Formula  Symmetry  System  Functional  Result  lab value
theta-Al2Cu  I4/mcm  at 6 GPa  GGA-PBEsol  lattice parameter a 5.899 Å; length of lattice vector c 4.752 Å; calculated density 4.721 g cm⁻³; mean NN distance 2.470 Å; shortest Cu–neighbor distance in the first coordination shell 2.376 Å; longest Cu–neighbour distance in the first coordination sphere 2.518 Å  Al2Cu (θ (tetragonal), I4/mcm) at ambient pressure: a = 6.066, c = 4.874 Å; Al2Cu (θ, I4/mcm) at ambient pressure: density 4.36 g/cm³
SnSi2Ge3  Imm2  (001) in-plane biaxial strain of +2.4%  GGA-PBEsol  lattice parameter a 4.139 Å; length of lattice vector b 12.41 Å; length of lattice vector c 5.612 Å; calculated density 4.527 g cm⁻³; mean NN distance 2.451 Å; shortest Sn–neighbor distance in the first coordination shell 2.611 Å  -
MgSrSe2  R-3m  (0001) in-plane biaxial strain of +1.5%  GGA-PBEsol  lattice parameter a 4.187 Å; length of lattice vector c 19.94 Å; calculated density 4.442 g cm⁻³; mean NN distance 2.877 Å; shortest Sr–neighbor distance in the first coordination shell 3.061 Å; longest Sr–neighbour distance in the first coordination sphere 3.061 Å  -
GaInSc2O6  R3  -  GGA-PBEsol  lattice parameter a 5.301 Å; length of lattice vector c 14.00 Å; calculated density 5.418 g cm⁻³; mean NN distance 2.018 Å  -
ZnHgS2  P3m1  -1.5% uniaxial strain parallel to [11-20]  GGA-PBEsol  lattice parameter a 3.953 Å; length of lattice vector c 6.599 Å; calculated density 6.207 g cm⁻³; mean NN distance 2.373 Å; shortest Zn–neighbor distance in the first coordination shell 2.309 Å; longest Zn–neighbour distance in the first coordination sphere 2.385 Å  -
Zr7C3N4  C2/m  (001) in-plane biaxial strain of -1.6%  GGA-PBE  lattice parameter a 14.11 Å; length of lattice vector b 3.234 Å; length of lattice vector c 8.097 Å; calculated density 7.066 g cm⁻³; mean NN distance 2.289 Å; shortest N–neighbor distance in the first coordination shell 2.294 Å  -
ZrTe  P-6m2  -0.75% biaxial strain in the (0001) plane  GGA-PBE  lattice parameter a 3.757 Å; length of lattice vector c 3.905 Å; calculated density 7.612 g cm⁻³; mean NN distance 2.918 Å; shortest Zr–neighbor distance in the first coordination shell 2.918 Å; longest Zr–neighbour distance in the first coordination sphere 2.918 Å  unstrained ZrTe (P-6m2): a = 3.763, c = 3.862 Å (diffraction)
GdNaTe2  Fd-3m  -  PBE+U  lattice parameter a 12.77 Å  -
Zn2As2O7  C2/m  (010) in-plane biaxial strain of -1%  r²SCAN  lattice parameter a 6.584 Å; length of lattice vector b 8.585 Å; length of lattice vector c 4.759 Å; calculated density 5.003 g cm⁻³; mean NN distance 1.749 Å; shortest O–neighbor distance in the first coordination shell 1.683 Å  -
hexagonal CuSe  -  -  LDA  lattice parameter a 3.917 Å; length of lattice vector c 17.01 Å; calculated density 6.282 g cm⁻³; mean NN distance 2.322 Å; shortest Se–neighbor distance in the first coordination shell 2.261 Å; longest Se–neighbour distance in the first coordination sphere 2.411 Å  a = 3.94, c = 17.26 Å (hexagonal), density 6.122 g/cm³ (klockmannite, 298 K, X-ray density)
NbMoN2  P-3m1  -  GGA-PBE  lattice parameter a 2.891 Å; length of lattice vector c 5.755 Å; calculated density 8.647 g cm⁻³; mean NN distance 2.196 Å; shortest Nb–neighbor distance in the first coordination shell 2.220 Å; longest Nb–neighbour distance in the first coordination sphere 2.220 Å  -
NiZr3Ge3  C2/m  -  GGA-PBE  lattice parameter a 10.04 Å; length of lattice vector b 3.933 Å; length of lattice vector c 13.29 Å; lattice angle β of the conventional cell 109.8 degrees  -
NiAs-type VP  P6_3/mmc  -  LDA  lattice parameter a 3.067 Å; length of lattice vector c 6.214 Å; calculated density 5.374 g cm⁻³; mean NN distance 2.356 Å  a = 3.18, c = 6.22 Å (NiAs type), density 5 g/cm³ (X-ray)
MoWN2  Pmm2  (100) in-plane biaxial strain of -3%  GGA-PBE  lattice parameter a 2.934 Å; length of lattice vector b 2.791 Å; length of lattice vector c 4.831 Å; calculated density 12.92 g cm⁻³; mean NN distance 2.143 Å; shortest N–neighbor distance in the first coordination shell 2.118 Å  -
AgAuMg6  P4/mmm  P4/mmm atomic arrangement with 67% mixed pairs  GGA-PBEsol  lattice parameter a 4.276 Å; length of lattice vector c 8.371 Å; calculated density 4.890 g cm⁻³; mean NN distance 2.984 Å  -
Zn3Mn2La  Cmcm  -  GGA-PBE  lattice parameter a 10.26 Å; length of lattice vector b 8.440 Å; length of lattice vector c 5.210 Å  -
Fe2CoNiB4  Pm  -  LDA  lattice parameter a 3.879 Å; length of lattice vector b 3.005 Å; length of lattice vector c 5.131 Å; calculated density 7.567 g cm⁻³; mean NN distance 1.941 Å; lattice angle β of the conventional cell 90.63 degrees  -
Li2OsFeN6  R-3  at 4 GPa  GGA-PBE  lattice parameter a 5.143 Å; length of lattice vector c 12.23 Å; calculated density 6.114 g cm⁻³; mean NN distance 1.895 Å; shortest Os–neighbor distance in the first coordination shell 1.933 Å; longest Os–neighbour distance in the first coordination sphere 1.933 Å  -
α-Ti  P6_3/mmc  (0001) in-plane biaxial strain of +1.6%  GGA-PBEsol  lattice parameter a 2.943 Å; length of lattice vector c 4.521 Å; calculated density 4.689 g cm⁻³; mean NN distance 2.828 Å; shortest Ti–neighbor distance in the first coordination shell 2.828 Å; longest Ti–neighbour distance in the first coordination sphere 2.943 Å  unstrained Ti (P63/mmc): density 4.5 g/cm³ (298 K); unstrained Ti (hcp, P63/mmc): a = 2.95, c = 4.67 Å
Cr2Cs6O7  P2_1/c  -  PBE+U  lattice parameter a 7.335 Å; length of lattice vector b 9.935 Å; length of lattice vector c 12.37 Å; lattice angle β of the conventional cell 125.4 degrees  -
Y6CoBr10  P-1  -  GGA-PBEsol  lattice parameter a 7.160 Å; length of lattice vector b 8.838 Å; length of lattice vector c 9.001 Å; calculated density 4.531 g cm⁻³; mean NN distance 2.739 Å; shortest Co–neighbor distance in the first coordination shell 2.503 Å  -
VNbN2  P3m1  (0001) in-plane biaxial strain of -1%  GGA-PBE  lattice parameter a 2.835 Å; length of lattice vector c 11.14 Å; calculated density 7.362 g cm⁻³; mean NN distance 2.126 Å; shortest Nb–neighbor distance in the first coordination shell 2.183 Å; longest Nb–neighbour distance in the first coordination sphere 2.236 Å  -
GeSi9  R3m  -0.75% biaxial strain in the (0001) plane  GGA-PBE  lattice parameter a 3.857 Å; length of lattice vector c 47.69 Å; calculated density 2.639 g cm⁻³; mean NN distance 2.364 Å; shortest Ge–neighbor distance in the first coordination shell 2.383 Å; longest Ge–neighbour distance in the first coordination sphere 2.421 Å  -
zinc-blende AlP  F-43m  at 6 GPa  GGA-PBEsol  lattice parameter a 5.358 Å; calculated density 2.503 g cm⁻³; mean NN distance 2.320 Å; shortest Al–neighbor distance in the first coordination shell 2.320 Å; longest Al–neighbour distance in the first coordination sphere 2.320 Å; volumetric change -5.914 %  AlP (F-43m) at ambient pressure: a = 5.467 Å; AlP (zincblende, F-43m) at ambient pressure: density 2.424 g/cm³ (calculated from crystal structure)
Eu2RuSi3  P6/mmm  -  PBE+U  lattice parameter a 8.288 Å; length of lattice vector c 4.479 Å  -
Sn2Ge2SeTe3  Pm  -  rev-vdW-DF2  lattice parameter a 4.566 Å; length of lattice vector b 4.256 Å; length of lattice vector c 11.87 Å; calculated density 6.080 g cm⁻³; mean NN distance 2.759 Å; lattice angle β of the conventional cell 90.51 degrees  -
LaLuSc2O6  I-42m  -  r²SCAN  lattice parameter a 5.609 Å; length of lattice vector c 8.016 Å; calculated density 6.582 g cm⁻³; mean NN distance 2.121 Å  -
β-Ge3N4  P63/m  +2.4% biaxial strain in the (0001) plane  GGA-PBEsol  lattice parameter a 8.288 Å; length of lattice vector c 3.066 Å; calculated density 4.988 g cm⁻³; mean NN distance 1.862 Å; shortest N–neighbor distance in the first coordination shell 1.859 Å; longest N–neighbour distance in the first coordination sphere 1.889 Å  unstrained Ge3N4 (hexagonal): density 5.25 g/cm³ (powder, 298 K); unstrained Ge3N4 (β, P63/m): a = 8.038, c = 3.074 Å
Na3As-type Rb3As  P63/mmc  -1% biaxial strain in the (0001) plane  GGA-PBE  lattice parameter a 6.112 Å; length of lattice vector c 10.93 Å; calculated density 3.113 g cm⁻³; mean NN distance 3.561 Å; shortest Rb–neighbor distance in the first coordination shell 3.529 Å; longest Rb–neighbour distance in the first coordination sphere 3.993 Å  unstrained Rb3As (Na3As type, P63/mmc): a = 6.05 Å
ScTiC2  R-3m  -1% uniaxial strain along [0001]  GGA-PBEsol  lattice parameter a 3.146 Å; length of lattice vector c 15.41 Å; calculated density 4.407 g cm⁻³; mean NN distance 2.196 Å; shortest Ti–neighbor distance in the first coordination shell 2.167 Å; longest Ti–neighbour distance in the first coordination sphere 2.167 Å  -
Sn3Ge3Si6N16  P1  -  r²SCAN  lattice parameter a 5.976 Å; length of lattice vector b 8.133 Å; length of lattice vector c 8.145 Å; calculated density 4.670 g cm⁻³; mean NN distance 1.768 Å  -
NaLaZr2O6  Pmm2  at 3 GPa  GGA-PBE  lattice parameter a 4.085 Å; length of lattice vector b 8.285 Å; length of lattice vector c 4.150 Å; calculated density 5.206 g cm⁻³; mean NN distance 2.135 Å; shortest La–neighbor distance in the first coordination shell 2.488 Å  -